First-principles data

[DFT-r2SCAN] V2O5 (I4/mmm, #139): V/N = 15.2 Å^3/atom [experimental value: V2O5 (Pmmn): volume = 12.65 Å³/atom (diffraction)]
[PET-OMat-S (machine-learned potential)] In3AlGa2Sb6 (P31m): V/N = 33.3 Å^3/atom
[PET-OMat-S (machine-learned potential)] PrBi2O4I (P4/mmm, #123), pressurized to 4 GPa: V/N = 18.6 Å^3/atom [experimental value: PrBi2O4I (P4/mmm) at ambient pressure: volume = 18.94 Å³/atom (diffraction)]
[DFT-PBE] NiAs-type PtSb: V/N = 21.8 Å^3/atom [experimental value: volume = 20.10 Å³/atom (diffraction)]
[DFT-PBEsol] Li2TiO3 (C2/c, #15): V/N = 8.5 Å^3/atom
[DFT (LDA)] beta-Zr2N2S, +3% [1-100] uniaxial strain: V/N = 14.1 Å^3/atom [experimental value: unstrained Zr2N2S (P63/mmc): volume = 14.47 Å³/atom (diffraction)]
[rigid-ion Morse (force field)] MgZnO2 (Pmn21, #31), +1.6% isotropic strain within the (001) plane: V/N = 11.9 Å^3/atom
[PBE+D3(BJ)] TaW2ReSe8 (P-6m2): V/N = 20.1 Å^3/atom
[EAM (force field)] hexagonal Mg2Ni (P6222), at 5 GPa (remark: doubtful: it relaxed to a cell whose proportions differ from the given one's by over 8%): V/N = 17.9 Å^3/atom [experimental value: Mg2Ni (P6222) at ambient pressure: volume = 17.25 Å³/atom (diffraction)]
[PBE+D3(BJ)] GaB5N4P2 (Amm2, #38): V/N = 11.6 Å^3/atom
[PET-MAD-S 1.6 (machine-learned potential)] HfNb2MoN4 (Cm), +1.5% uniaxial strain along [001]: V/N = 10.8 Å^3/atom
[DFT (LDA)] BiCoO3 (R3c, #161), -2% isotropic strain within the (0001) plane: V/N = 10.5 Å^3/atom
[DFT (LDA)] CdI2-type SnSe2: V/N = 24.7 Å^3/atom [experimental value: volume = 25.73 Å³/atom (diffraction)]
[DFT-PBEsol] Ru2Mo (P-3m1): V/N = 14.3 Å^3/atom
[rev-vdW-DF2] PdBrCl (Cc, #9), +1% [100] uniaxial strain: V/N = 25.3 Å^3/atom
[PET-MAD-S 1.6+D3(BJ) (machine-learned potential)] SnSi2CGe2 (P3m1), +2% biaxial strain in the (0001) plane: V/N = 19.8 Å^3/atom